Calculated properties

## K3TaTe4 (space group Pmn21)
r2SCAN+rVV10 results
volume per atom: 40.2 A^3/atom

## TaW3B4 (space group Pm)
r²SCAN results
volume per atom: 10.6 A^3/atom

## NdNiB (space group P4/nmm)
r2SCAN+rVV10 results
volume per atom: 17.1 A^3/atom

## CsSc2S3 (space group P-3m1)
PBEsol results
volume per atom: 21.9 A^3/atom

## AsP3 (space group Pm)
vdW-DF3-opt2 results
volume per atom: 20.4 A^3/atom

## ZnGaAlSiAs4 (space group P-421m)
HSE06 results
volume per atom: 22.3 A^3/atom

## Y2ZrO5 (space group Cmcm)
r²SCAN results
volume per atom: 15.7 A^3/atom

## Rb4W4O13 (space group Cmcm)
r²SCAN results
volume per atom: 13.2 A^3/atom

## SrCa3CdO5 (space group Immm)
r²SCAN results
volume per atom: 15.0 A^3/atom

## Y6WO12 (space group R-3)
r²SCAN results
volume per atom: 13.5 A^3/atom
observed: volume 13.45 Å³/atom (diffraction)

## LuIr2B2 (space group I4/mmm)
PBEsol results
volume per atom: 12.7 A^3/atom

## RhSn4 (space group Ccce), spin-unpolarized
r²SCAN results
volume per atom: 23.2 A^3/atom

## Ti2WO6 (space group P-31m)
r2SCAN+U results
volume per atom: 10.7 A^3/atom

## Hf7AgB12Bi (space group P3m1)
r²SCAN results
volume per atom: 11.8 A^3/atom

## Sb7Te (space group P3m1)
r2SCAN+rVV10 results
volume per atom: 33.2 A^3/atom

## Th13N14 (space group R-3m)
r²SCAN results
volume per atom: 17.3 A^3/atom

## RhAuSn3 (space group R3m)
r²SCAN results
volume per atom: 22.6 A^3/atom

## Ra2P2S6 (space group P-3m1)
r2SCAN+rVV10 results
volume per atom: 25.0 A^3/atom

## Ni2CuGa (space group P-3m1)
r²SCAN results
volume per atom: 11.4 A^3/atom

## Mg2Ta2Ru3 (space group I4/mmm)
r²SCAN results
volume per atom: 16.4 A^3/atom

## Tl4Sr8AlNb10ReO40 (space group P4/m)
r2SCANh results
volume per atom: 14.4 A^3/atom

## NiP2 (space group Pnma)
r²SCAN results
volume per atom: 14.9 A^3/atom
observed: NiP2 (C2/c): volume 14.50 Å³/atom (diffraction)

## Ruddlesden-Popper Ba2SnO4 (space group I4/mmm)
r²SCAN results
volume per atom: 16.4 A^3/atom
observed: volume 16.17 Å³/atom (diffraction)

## tetragonal strontium magnesium tungstate
r²SCAN results
volume per atom: 12.3 A^3/atom